Computed values

We ran SCAN0 on Ca2Bi2Se5 (P-3m1) and found that its calculated largest gap near E_F is 2.221 eV and its calculated highest occupied to lowest unoccupied eigenvalue gap is 2.221 eV.
We ran PBEsol on GaBaNaF6 (P312, #149) and found that its calculated largest gap near E_F is 6.214 eV and its calculated highest occupied to lowest unoccupied eigenvalue gap is 6.214 eV.
We ran HSE06 on orthorhombic magnesium germanium nitride and found that its calculated largest gap near E_F is 4.177 eV and its calculated highest occupied to lowest unoccupied eigenvalue gap is 4.177 eV. Measurements on MgGeN2 (Pna21) find a band gap of 4.28 eV (film, optical transmittance).
When MgHgO2 (R-3m) is calculated with r2SCAN, the calculated largest gap near E_F is 2.440 eV and the calculated highest occupied to lowest unoccupied eigenvalue gap is 2.440 eV.
When chalcopyrite-type zinc germanium phosphide is calculated with GW (G0W0@r2SCAN), the calculated largest gap near E_F is 1.653 eV and the calculated highest occupied to lowest unoccupied eigenvalue gap is 1.653 eV. Experiment gives it a band gap of 2.1 eV (chalcopyrite).
We ran r2SCAN on a neutral Fe monovacancy in FeK2O6I (Fm-3m, #225) (40-atom host supercell) (remark: not the ground state; doubtful) and found that its calculated largest gap near E_F is 0.659 eV and its calculated highest occupied to lowest unoccupied eigenvalue gap is 0.000 eV.
When an As-for-O substitution in LiRbO (Pnma, #62) (1/8 substitution) is calculated with r2SCAN+D3(BJ), the calculated largest gap near E_F is 1.451 eV and the calculated highest occupied to lowest unoccupied eigenvalue gap is 0.437 eV.
When delafossite copper indium oxide is calculated with TASK, the calculated largest gap near E_F is 1.179 eV and the calculated highest occupied to lowest unoccupied eigenvalue gap is 1.179 eV.
When a Zn-for-Cu substitution in CuK4CsO2Se (P4/mmm, #123) (1/4 substitution) is calculated with DD-r2SCANH, the calculated largest gap near E_F is 2.205 eV and the max. atomic spin moment m_s is 0.126 Bohr magnetons.
We ran EV93 on sillimanite (Al2SiO5) and found that its calculated largest gap near E_F is 5.817 eV and its calculated highest occupied to lowest unoccupied eigenvalue gap is 5.817 eV. Experimentally, it has a band gap of 9.1 eV (single crystal, XPS valence edge plus core-level electron energy loss onset).
When a Sb-for-Ge substitution (next to 4 Ge) in GeSi2 (P-3m1, #164) (1/16 substitution) is calculated with OFR2, the calculated largest gap near E_F is 0.330 eV and the calculated highest occupied to lowest unoccupied eigenvalue gap is 0.000 eV.
When a Ta-for-Ti substitution in zinc orthotitanate (P4_322, #95) (1/4 substitution) is calculated with DSH, the calculated largest gap near E_F is 2.963 eV, the calculated highest occupied to lowest unoccupied eigenvalue gap is 2.109 eV, the cell spin magnetic moment is 1 Bohr magnetons and the max. atomic spin moment m_s is 0.686 Bohr magnetons. Measurements on undoped Zn2TiO4 (cubic inverse spinel, Fd-3m) find an optical gap of 3.56 eV (direct Tauc plot, phase assigned within multiphase powder, diffuse reflectance Tauc plot).
We ran PBEsol on a neutral Zn vacancy in Rb2CdZn2S4 (C2/m) (36-atom cell) (remark: doubtful) and found that its calculated largest gap near E_F is 2.136 eV.
We ran optB88-vdW on Al4InPAs4 (Imm2, #44) and found that its calculated largest gap near E_F is 1.342 eV and its calculated highest occupied to lowest unoccupied eigenvalue gap is 1.342 eV.
We ran PBEsol on Sr2SbBr (R-3m, #166) and found that its calculated largest gap near E_F is 0.933 eV and its calculated highest occupied to lowest unoccupied eigenvalue gap is 0.933 eV.
We ran PBEsol on a Ni-for-Li substitution (3-fold site) in anticotunnite lithium oxide (1/32 substitution) (remark: doubtful) and found that its calculated largest gap near E_F is 1.582 eV. Experiment gives undoped Li2O (Fm-3m) an optical gap of 6.6 eV (optical absorption).
When a Hg-for-Ga substitution (site 1 of 2) in Al3Ga2In3P8 (Cm, #8) (1/4 substitution) is calculated with TASK (remark: doubtful: the moment doesn't fit the electron count, so bands are partly filled on this k-mesh), the calculated largest gap near E_F is 1.886 eV and the calculated highest occupied to lowest unoccupied eigenvalue gap is 0.000 eV.
When a Pt-for-Ti substitution in ramsdellite-type titanium dioxide (1/8 substitution) is calculated with HSE06, the calculated largest gap near E_F is 3.534 eV and the calculated highest occupied to lowest unoccupied eigenvalue gap is 3.534 eV. In the lab, undoped TiO2 (phase not stated) shows a band gap of 3.22 eV.
We ran DD-r2SCANH on HgPdCs2Br6 (I4/mmm, #139) and found that its calculated largest gap near E_F is 2.495 eV and its calculated highest occupied to lowest unoccupied eigenvalue gap is 2.495 eV.
When a neutral Sc vacancy (site 2 of 2) in Sc3GaAl2N6 (P-3m1) (48-atom cell) is calculated with LDA (remark: doubtful: the moment doesn't fit the electron count, so bands are partly filled on this k-mesh), the calculated largest gap near E_F is 0.925 eV and the calculated highest occupied to lowest unoccupied eigenvalue gap is 0.000 eV.
We ran TM on Bi substituting for Ti in NiCr2TiO6 (R3) (1 in 4) and found that its calculated largest gap near E_F is 0.520 eV and its calculated highest occupied to lowest unoccupied eigenvalue gap is 0.498 eV.
We ran r2SCAN0 on a neutral vanadium monovacancy (next to 6 O) in V3MgO4F4 (Pm, #6) (24-atom host supercell) (remark: doubtful) and found that its calculated largest gap near E_F is 2.464 eV.
We ran HSE06 on a Li-for-Cd substitution in ordered Cd0.2Zn0.8Te (Cm, #8) (1/5 substitution) (remark: doubtful: the k-mesh, or the interpolation on it, may be too coarse) and found that its calculated largest gap near E_F is 2.048 eV.
We ran GW (G0W0@HSE06) on a neutral S monovacancy in Ga2SSe2 (Cc, #9) (30-atom host supercell) and found that its calculated largest gap near E_F is 2.973 eV and its calculated highest occupied to lowest unoccupied eigenvalue gap is 2.973 eV.
We ran r2SCAN on a Ba-for-K substitution in ThNa2K2O4 (C2/m, #12) (1/6 substitution) and found that its calculated largest gap near E_F is 2.047 eV and its calculated highest occupied to lowest unoccupied eigenvalue gap is 0.000 eV.
We ran HSE06 on Ti2Mg2CaO7 (Imm2, #44) and found that its calculated largest gap near E_F is 3.967 eV and its calculated highest occupied to lowest unoccupied eigenvalue gap is 3.967 eV.
We ran HSE06 on RaPo3 (P4/mbm) and found that its calculated largest gap near E_F is 1.284 eV and its calculated highest occupied to lowest unoccupied eigenvalue gap is 1.284 eV.
When a Ti-for-Nb substitution in AlCoNbLi (F-43m, #216) (1/16 substitution) is calculated with vdW-DF-cx, the calculated largest gap near E_F is 0.487 eV and the calculated highest occupied to lowest unoccupied eigenvalue gap is 0.000 eV.
When a Ge-for-Si substitution (site 4 of 4) in ordered Sr1.25Ca0.75Si (Pm, #6) (1/8 substitution) is calculated with HSE12+SOC, the calculated largest gap near E_F is 1.001 eV and the calculated highest occupied to lowest unoccupied eigenvalue gap is 1.001 eV.
We ran HSEsol on a Hf-for-Zr substitution in barium zirconate (I4/mcm, #140) (1/8 substitution) and found that its calculated largest gap near E_F is 4.670 eV and its calculated highest occupied to lowest unoccupied eigenvalue gap is 4.670 eV. As measured, BaZrO3 (Pm-3m) has an optical gap of 4.76 eV (assuming an indirect gap, at an unstated temperature, from a Tauc plot of transmission, on a single crystal).
We ran DD-PBE0 on V substituting for Sr in Sr2SnO4 (Cmce) (25% V) and found that its calculated largest gap near E_F is 3.687 eV, its calculated highest occupied to lowest unoccupied eigenvalue gap is 3.687 eV, its cell spin magnetic moment is 1 Bohr magnetons and its max. atomic spin moment m_s is 0.779 Bohr magnetons. Experimentally, undoped Sr2SnO4 (Cmce) has an optical gap of 4.6 eV (roughly, at an unstated temperature, by optical absorption).
When NbTaLi2O6 (Pmm2, #25) is calculated with HSE06, the calculated largest gap near E_F is 3.371 eV and the calculated highest occupied to lowest unoccupied eigenvalue gap is 3.371 eV.